MgSiO3 (Pnma): calculated and measured properties

Bulk modulus. Experiment gives 246.4 GPa (bridgmanite, adiabatic) and 266 GPa (perovskite, 300 K). Calculations give 167 GPa with r2SCAN and 229 GPa with PBE.

Formation energy. Experiment gives -1450 kJ/mol, or -3.0056 eV/atom (formation enthalpy, perovskite, 298 K), -1445.1 kJ/mol, or -2.9955 eV/atom (formation enthalpy, perovskite, 298.15 K) and -1457 kJ/mol, or -3.0206 eV/atom (formation enthalpy, Mg-perovskite, 298 K). Calculations give -2.803 eV/atom with r2SCAN and -2.582 eV/atom with PBE.

Density. Measurements give 4.108 g/cm³ (orthorhombic perovskite). Calculations give 3.89 g/cm³ with r2SCAN and 3.97 g/cm³ with PBE.

Volume. In the lab it is 8.13 Å³/atom (diffraction), 8.13 Å³/atom (diffraction), 8.12 Å³/atom (diffraction) and 8.12 Å³/atom (diffraction). Calculations give 8.684 Å³/atom with rigid-ion Morse (force field), 8.381 Å³/atom with CHGNet 0.3.0 (machine-learned potential), 8.394 Å³/atom with PET-OMat-S (machine-learned potential), 8.56 Å³/atom with r2SCAN and 8.39 Å³/atom with PBE.

Shear modulus. Measurements give 184 GPa (orthorhombic perovskite), 172.9 GPa (polycrystal, Brillouin scattering), 184.2 GPa (perovskite (GdFeO3 type), Hill average) and 177 GPa (Brillouin scattering). Calculations give 156 GPa with PBE and 77 GPa with r2SCAN.